DFT results

At the DFT-PBE level, ordered Hf0.25Zr0.5Ti0.25Si (Pm) shows an energy of formation of -0.85 eV/atom.
At the optB88-vdW level, HfO8Sn3 (Cmmm) shows a mean electron mass of 0.27 m_e.
At the DFT-PBEsol level, Ag2InNi (P3m1) (at 6 GPa) shows a lattice constant a of 2.904 Å, a lattice constant c of 8.571 Å, a density of 10.33 g/cm³, a mean distance to the nearest neighbour of 2.645 Å, a shortest distance from Ag to its first shell of neighbours of 2.610 Å and a longest distance from Ag to its first shell of neighbours of 2.904 Å.
At the DFT-PBEsol level, C2HfN3V4 (R3m) (at 8 GPa) shows a lattice constant a of 2.944 Å, a lattice constant c of 35.95 Å, a density of 8.277 g/cm³ and a mean distance to the nearest neighbour of 2.053 Å.
At the DFT-PBEsol level, H3InO3 (P6_3/m) shows a volume of 9.1 Å³/atom.
At the PET-MAD-S 1.6 (machine-learned potential) level, In2Ga2P2SbAs (Pm) (Pm order with 46% unlike pairs) shows an energy relative to the Pm order with 62% unlike pairs of 20.68 meV/atom.
According to DFT-r2SCAN, Bi2GeS2Te2 (Cm) has a mean distance from the Bi site to its first shell of neighbours of 2.967 Å.
According to rVV10, PtTe4W (P2/m) has a density of states within about 0.2 eV of the Fermi level of 0.620 states/eV per atom, a shear modulus (Hill average) of 21.77 GPa, a Young's modulus (Hill average) of 56.26 GPa and a Poisson's ratio (Hill average) of 0.292.
At the MACE-MPA-0 (machine-learned potential) level, ordered Cd0.5Hg0.5Te (R3m) shows a volume of 36.9 Å³/atom.
At the DFT-HSE06 level, Mn2SeTe (P2/m) (-1.5% uniaxial strain along [001]) shows a largest spin moment on one atom of 4.474 μB.
At the DFT-PBEsol level, GaN4Sc2Y (I4/mmm) shows an energy of formation of -1.45 eV/atom.
At the MACE-MPA-0 (machine-learned potential) level, Co2HfSi2 (I4/mmm) (ε_biax = -3% in the (001) plane) shows a volume of 13.1 Å³/atom.
According to DFT-PBE, AlAsNSb (P3m1) (remark: doubtful: the cell is unstable against strain in DFT) has an elastic constant C11 of -24.88 GPa, an elastic constant C12 of 168.8 GPa, an elastic constant C13 of 38.67 GPa, an elastic constant C33 of 125.0 GPa and an elastic constant C44 of 12.47 GPa.
According to DFT-PBE, ZrHfO4 (R-3m) has a volume of 11.0 Å³/atom.
According to DFT (LDA), AsBiGaIn (R3m) has a bulk modulus of 52 GPa.
According to PBEsol+D3, CdTe (ε_biax = +1.5% in the (001) plane) has a calculated smallest direct gap of 0.661 eV. Experiment gives unstrained CdTe (sphalerite, F-43m) a band gap of 1.5 eV (at Γ).
At the MACE-MPA-0 (machine-learned potential) level, Ag6AlPb (Pmm2) shows a volume of 19.0 Å³/atom.
At the B3LYP level, ordered Ba0.5Sr0.5TiO3 (Fm-3m) shows a calculated band gap of 3.63 eV. Experimentally, Ba0.5Sr0.5TiO3 (alloy, Pm-3m) has a band gap of 3.46 eV (film, optical absorption edge).
At the DFT-PBE level, HfNZr (Cmmm) (ε_biax = -2.4% in the (100) plane) shows a longest distance from Zr to its first shell of neighbours of 2.220 Å and a strain normal to the (100) plane of 1.441 %.
At the SevenNet-0 (machine-learned potential) level, HfWN2 (P-6m2) shows a lowest optical phonon at the zone centre (negative if imaginary) of 56.18 cm⁻¹.
At the PET-OMAD-S (machine-learned potential) level, TaVSi4 (P2) (+2% biaxial strain in the (100) plane) shows a volume of 13.9 Å³/atom.
According to DFT-r2SCAN, CsCl-type AsTh has an energy of formation of -1.26 eV/atom.
At the DFT-PBE level, Cd3MgO6Zn2 (P3m1) (+2.25% shear deformation between [11-20] and [1-100]) shows a calculated band gap of 0.00 eV.
According to DFT-PBE, ordered Hf0.75Ti0.25N (I4/mmm) (ε_biax = +1.2% in the (001) plane) has a density of states within about 0.2 eV of the Fermi level of 0.366 states/eV per atom, an energy relative to the unstrained cell of 6.044 meV/atom and a mean in-plane stress, positive in tension of 7.120 GPa.